Computed values

Within GGA-PBEsol, CaCuS₂ in P4/mmm (remark: doubtful) is found to have a density of states within about 0.2 eV of the Fermi level of 0.257 states/eV per atom. Zr₂RuN in P6₃/mmc (at the lattice parameters of Zr₂RuC) was studied in r²SCAN, where its density of states within about 0.2 eV of the Fermi level equals 0.371 states/eV per atom. Within r²SCAN, Ta₂W₃ in R3̄m is found to have a density of states within about 0.2 eV of the Fermi level of 0.393 states/eV per atom, a Drude plasma energy (mean over directions) of 5.904 eV, a Drude plasma energy (in the basal plane) of 6.124 eV, a Drude plasma energy (along c) of 5.439 eV, a resistivity times mean free path, ρλ (mean over directions) of 11.25 10⁻¹⁶ Ω m² and a resistivity times mean free path, ρλ (in the basal plane) of 10.57 10⁻¹⁶ Ω m². Hf₂Pd in I4/mmm (at the lattice parameters of Hf₂Cu) was studied in GGA-PBE, where its density of states within about 0.2 eV of the Fermi level equals 0.735 states/eV per atom and its mean Fermi velocity equals 3.994 10⁵ m/s. Within r²SCAN, AlB2-type vanadium diboride in P6/mmm is found to have a density of states within about 0.2 eV of the Fermi level of 0.380 states/eV per atom, a mean Fermi velocity of 5.106 10⁵ m/s, a Drude plasma energy (mean over directions) of 6.173 eV, a Drude plasma energy (in the basal plane) of 5.808 eV, a Drude plasma energy (along c) of 6.846 eV and a resistivity times mean free path, ρλ (mean over directions) of 7.227 10⁻¹⁶ Ω m². Within GGA-PBEsol, yttrium nickel borocarbide in I4/mmm (biaxially strained by -1% in the (001) plane) is found to have a density of states within about 0.2 eV of the Fermi level of 0.487 states/eV per atom, a Drude plasma energy (mean over directions) of 4.656 eV, a Drude plasma energy (in the basal plane) of 4.751 eV, a Drude plasma energy (along c) of 4.459 eV, a resistivity times mean free path, ρλ (mean over directions) of 9.829 10⁻¹⁶ Ω m² and a resistivity times mean free path, ρλ (in the basal plane) of 9.588 10⁻¹⁶ Ω m². Measurements on unstrained YNi2B2C (I4/mmm) find a plasma energy of 4.25 eV (by reflectance and electron energy loss) and a plasma energy of 4.25 eV (reflectance and EELS). Within GGA-PBEsol, NbTa₂VC₄ in P4/mmm (at the lattice parameters of HfTa₂VC₄) is found to have a density of states within about 0.2 eV of the Fermi level of 0.454 states/eV per atom. Within RPBE, TaB in Cmcm is found to have a density of states within about 0.2 eV of the Fermi level of 0.215 states/eV per atom and a mean Fermi velocity of 6.386 10⁵ m/s. CsCl-type BePd was studied in GGA-PBE, where its density of states within about 0.2 eV of the Fermi level equals 0.417 states/eV per atom and its mean Fermi velocity equals 6.013 10⁵ m/s. B20 PtAl in P213 (at 5 GPa) was studied in GGA-PBEsol, where its density of states within about 0.2 eV of the Fermi level equals 0.198 states/eV per atom, its shear modulus (Hill average) equals 88.30 GPa, its Young's modulus (Hill average) equals 234.5 GPa, its elastic constant C11 equals 354.7 GPa, its elastic constant C12 equals 163.2 GPa and its elastic constant C44 equals 83.65 GPa. Within r²SCAN, ZrS in P-6m2 (on the lattice of TiS) is found to have a density of states within about 0.2 eV of the Fermi level of 0.143 states/eV per atom. Within WC, TiRuCN in P4/mmm is found to have a density of states within about 0.2 eV of the Fermi level of 0.843 states/eV per atom, a mean Fermi velocity of 3.377 10⁵ m/s, a spin polarisation near the Fermi level of -6.83 % and a largest spin moment on one atom of 0.166 μB. Within rev-vdW-DF2, antiperovskite Ni₃InN is found to have a density of states within about 0.2 eV of the Fermi level of 0.416 states/eV per atom. rhombohedral antimony was studied in DFT-LDA (remark: doubtful), where its density of states within about 0.2 eV of the Fermi level equals 0.066 states/eV per atom. B11 ZrAg in P4/nmm (at 3 GPa) was studied in DFT-LDA, where its density of states within about 0.2 eV of the Fermi level equals 0.549 states/eV per atom and its mean Fermi velocity equals 5.084 10⁵ m/s. CuAl6 in R-3 was studied in r²SCAN, where its density of states within about 0.2 eV of the Fermi level equals 0.363 states/eV per atom.